cubic Rh7Ir in Fm-3m, #225 / r2SCAN meta-GGA / bulk elastic modulus: 295 GPa
BaAu2Zn2 in I4/mmm / r2SCAN meta-GGA / bulk elastic modulus: 63 GPa
tetragonal Y5RuPd4 in P4/mmm, #123 / r2SCAN meta-GGA / bulk elastic modulus: 101 GPa
ScMg2Zn in I4/mmm / r2SCAN meta-GGA / bulk elastic modulus: 55 GPa
monoclinic Ca3Zn3Al in C2/m, #12 / r2SCAN meta-GGA / bulk elastic modulus: 42 GPa
orthorhombic LiP5 in Pna21, #33 / r2SCAN meta-GGA / bulk elastic modulus: 40 GPa
monoclinic Co3Se4O10Cl2 in C2/m, #12 / r²SCAN+U / bulk elastic modulus: 43 GPa
PbFCl-type barium fluoride iodide / r²SCAN+rVV10 / bulk elastic modulus: 35 GPa [experiment: bulk modulus 47 GPa]
monoclinic CaSi2O5 / r2SCAN meta-GGA / bulk elastic modulus: 181 GPa [experiment: bulk modulus 178.2 GPa (single crystal, single-crystal X-ray diffraction to 5.9 GPa)]
CaCoIrGe2 in I-4m2 / r2SCAN meta-GGA / bulk elastic modulus: 107 GPa
tetragonal MgVPd2 in P4/mmm, #123 / r2SCAN meta-GGA / bulk elastic modulus: 127 GPa
orthorhombic Rb2LiVS4 in Fddd, #70 / r²SCAN+rVV10 / bulk elastic modulus: 19 GPa